{"compound": "monoclinic Al₃PAs₂", "space_group": "Cc, no. 9", "method": "PET-MAD-S 1.6+D3(BJ) (machine-learned potential)", "volume [Å³ per atom]": 22}
{"compound": "t-selenium", "system": "ε_biax = -2.4% in the (0001) plane", "method": "PBE+D3(BJ)", "remark": "without LO-TO splitting", "highest zone-center phonon [cm⁻¹]": 198, "measured": "unstrained Se (P3221): highest zone-centre phonon = 237 cm⁻¹ (Raman-active A1 mode)"}
{"compound": "In3Al2As5", "space_group": "I-4m2", "system": "on the lattice of In3Al2P5", "method": "AM05", "hole mass (harmonic mean over directions) [m_e]": 0.161}
{"compound": "alpha-quartz silica", "space_group": "P3₂21, no. 154", "system": "uniaxial strain ∥ [0001]: +2.4%", "method": "Tersoff (force field)", "energy relative to the unstrained cell [meV/atom]": 1.683, "uniaxial stress, positive in tension [GPa]": 1.664}
{"compound": "trigonal In₄PSb₃", "space_group": "P3m1, no. 156", "method": "DFT (PBE)", "remark": "doubtful: it includes the strain energy of another functional's geometry", "formation energy [eV per atom]": -0.1}
{"compound": "trigonal MgCdZnTe₃", "space_group": "P3m1, no. 156", "system": "ε_biax = +1% in the (0001) plane", "method": "DFT (PBEsol)", "hole mass (harmonic mean over directions) [m_e]": 0.210}
{"compound": "orthorhombic Li₇Sn₂", "space_group": "Cmmm, no. 65", "system": "uniaxial strain ∥ [010]: +1.5%", "method": "r2SCAN meta-GGA", "longest distance from Sn to its first shell of neighbours [Å]": 3.460}
{"compound": "α-Sn", "space_group": "Fd-3m", "method": "DFT-LDA", "bulk modulus [GPa]": 46, "measured": "bulk modulus = 42.6 GPa (α (diamond cubic))"}
{"compound": "orthorhombic Al₂SnO₅", "space_group": "Pnma, no. 62", "method": "rSCAN", "remark": "doubtful: it includes the strain energy of another functional's geometry", "formation energy [eV per atom]": -2.6}
{"compound": "cubic Ba₄As₃", "space_group": "I4̄3d, no. 220", "method": "PBE+D4", "density of states within about 0.4 eV of the Fermi level [states/eV per atom]": 0.662}
{"compound": "rhombohedral ScY₂AlO₆", "space_group": "R3, no. 146", "method": "DFT (PBEsol)", "lowest optical phonon at the zone centre (negative if imaginary) [cm⁻¹]": 156.6}
{"compound": "NbWSe₃S", "system": "nanosheet", "method": "DFT (PBEsol)", "work function [eV]": 5.5}
{"compound": "trigonal B₅AlSb₆", "space_group": "P3m1, no. 156", "method": "DFT (PBEsol)", "formation energy [eV per atom]": 0.4}
{"compound": "trigonal MgZnO₂", "space_group": "P3m1, no. 156", "system": "ε_biax = -1.5% in the (0001) plane", "method": "HSE06@PBE", "calculated band gap [eV]": 3.6, "measured": "Mg0.5Zn0.5O (alloy): band gap = 4.5 eV (film)"}
{"compound": "SnGeS₂", "system": "nanosheet", "method": "r2SCAN meta-GGA", "electron affinity [eV]": 3.8}
{"compound": "monoclinic Si₂GeO₆", "space_group": "C2, no. 5", "system": "uniaxial strain ∥ [100]: -1.5%", "method": "DFT (PBE)", "electron effective mass [electron masses]": 0.54}
{"compound": "orthorhombic Ti₃Hf₂C₂N₃", "space_group": "Imm2, no. 44", "system": "+2% biaxial strain in (001), no Poisson relaxation", "method": "r2SCAN meta-GGA", "mean distance to the nearest neighbour [Å]": 2.195, "shortest distance from Hf to its first shell of neighbours [Å]": 2.235, "longest distance from Hf to its first shell of neighbours [Å]": 2.330}
{"compound": "Cd2SnGeS4", "system": "sheet", "method": "PET-OMat-S (machine-learned potential)", "formation energy [eV per atom]": -0.3}
{"compound": "CrAlBr₆", "system": "nanosheet, keeping the CrFeBr₆ lattice", "method": "DFT-LDA", "magnetic moment [μB per atom]": 0.4}
{"compound": "trigonal In₄Ga₃AlN₈", "space_group": "P3m1, no. 156", "system": "ε_biax = -1% in the (112̄0) plane", "method": "DFT (PBEsol)", "volume [Å³ per atom]": 13}
{"compound": "Sr3MgCoO6", "space_group": "R-3c", "system": "spins ferromagnetic", "method": "DFT (PBEsol)", "calculated band gap [eV]": 0.0}
{"compound": "rutile tin dioxide", "method": "HSEsol", "calculated smallest direct gap [eV]": 2.254, "measured": "band gap = 3.7 eV (rutile, 0 K)"}
{"compound": "trigonal platinum disulfide", "space_group": "P3̄m1, no. 164", "system": "uniaxial strain ∥ [112̄0]: -1.5%", "method": "PBE+D3(BJ)", "mean transverse strain [%]": 0.749}
{"compound": "hexagonal Ta₅VN₆", "space_group": "P6̄, no. 174", "system": "uniaxial strain ∥ [11̄00]: +1%", "method": "r2SCAN meta-GGA", "density of states within about 0.4 eV of the Fermi level [states/eV per atom]": 0.155, "energy relative to the unstrained cell [meV/atom]": 1.419, "uniaxial stress, positive in tension [GPa]": 4.343}
{"compound": "trigonal HfMo₅CN₅", "space_group": "P3m1, no. 156", "system": "ε_biax = -1.5% in the (112̄0) plane", "method": "DFT (PBE)", "density of states within about 0.4 eV of the Fermi level [states/eV per atom]": 0.402}
{"compound": "CdI2", "system": "sheet, +2% biaxial strain in its plane", "method": "DFT-LDA", "electron effective mass [electron masses]": 0.43}
{"compound": "Ga3Al5As8", "space_group": "P3m1", "system": "-2.4% biaxial strain in the (11-20) plane", "method": "DFT (PBE)", "electron effective mass [electron masses]": 0.13}
{"compound": "orthorhombic Ti₄CN₃", "space_group": "Cmmm, no. 65", "system": "ε_biax = -1% in the (100) plane", "method": "AM05", "density of states within about 0.2 eV of the Fermi level [states/eV per atom]": 0.340, "energy relative to the unstrained cell [meV/atom]": 3.548, "mean in-plane stress, positive in tension [GPa]": -6.494}
{"compound": "ruthenium", "system": "P = 8 GPa", "method": "r2SCAN meta-GGA", "density of states within about 0.2 eV of the Fermi level [states/eV per atom]": 0.732, "mean Fermi velocity [10⁵ m/s]": 7.350}
{"compound": "Tl5CrF9", "space_group": "Pmc21", "method": "PBE+U", "calculated gap between filled and empty bands at the mesh's k-points, which can be wider than the band gap (0 if under 0.1 eV) [eV]": 0.66}
{"compound": "cubic BaCa", "space_group": "Pm3̄m, no. 221", "method": "DFT (PBEsol)", "density [g/cm³]": 2.976, "mean distance to the nearest neighbour [Å]": 4.006, "lattice constant a [Å]": 4.626, "mean distance from the Ba site to its 12 nearest neighbours [Å]": 4.213}
{"compound": "tetragonal GeSn₂N₄", "space_group": "I4̄2d, no. 122", "method": "DFT (PBE)", "density [g/cm³]": 6.267, "mean distance to the nearest neighbour [Å]": 1.931, "lattice constant a [Å]": 7.387, "lattice constant c [Å]": 7.110, "mean distance from the Sn site to its 4 nearest neighbours [Å]": 2.078}